| compound | space group | system | functional | volume per atom [Å³ per atom] | observed |
|---|---|---|---|---|---|
| HgAlInO₂Se₂ | #5 | - | SevenNet-l3i5 (machine-learned potential) | 23.3 | - |
| ordered W₀.₅Mo₀.₅CO | #8 | +2% axial strain in the [010] direction | PBE+D3(BJ) | 11.0 | - |
| α-TiO | - | - | DFT-r2SCAN | 10.7 | volume = 10.80 Å³/atom (diffraction) |
| Mg₂CdSnO₄ | #6 | under 2 GPa pressure | rev-vdW-DF2 | 12.7 | - |